Simulation summary

| Formula | Symmetry | Functional | Mean atomic volume [Å³/atom] | observed |
|---|---|---|---|---|
| Er3Al5O12 | Ia-3d | r2SCANh | 10.6 | volume 10.75 Å³/atom (295 K, diffraction) |
| As2Zn | P2_1/c | r2SCAN+rVV10 | 22.9 | volume 23.29 Å³/atom (diffraction) |
| A15 V3Ga | Pm-3n | B3LYP | 14.9 | - |
| AsCeRh | Pnma | DFT (PBE) | 20.3 | volume 19.92 Å³/atom (diffraction) |
| shandite-type Co3S2Sn2 | - | B3LYP | 17.6 | volume 15.54 Å³/atom (diffraction) |
| TiNiSb | F-43m | OFR2 | 17.0 | volume 16.92 Å³/atom (diffraction) |
| spinel Ag2MoO4 | - | AM05 | 14.2 | volume 14.45 Å³/atom (298 K, diffraction) |
| γ'-CMo | P6_3/mmc | r2SCAN0 | 10.2 | - |
| rock-salt CaS | - | PBE0 | 23.1 | volume 23.03 Å³/atom (diffraction) |
| CdCr2S4 thiospinel | - | optB88-vdW | 19.5 | volume 19.05 Å³/atom (diffraction) |
| B3Ca4GdO10 | Cm | RPBE | 13.3 | volume 12.49 Å³/atom (diffraction) |
| ZnTe | F-43m | DFT (r2SCAN) | 28.6 | volume 28.22 Å³/atom (diffraction) |
| Ge3Mo5 | P6_3/mcm | vdW-DF3-opt2 | 15.2 | - |
| NiB | Cmcm | LAK | 8.2 | volume 8.02 Å³/atom (diffraction) |
| InPd2Zr | Fm-3m | DFT (PBE) | 18.2 | - |
| C40 CrSi2 | P6222 | PET-OMat (a learned potential that was trained on PBE), at its own relaxed structure and not DFT's | 11.9 | volume 12.02 Å³/atom (diffraction) |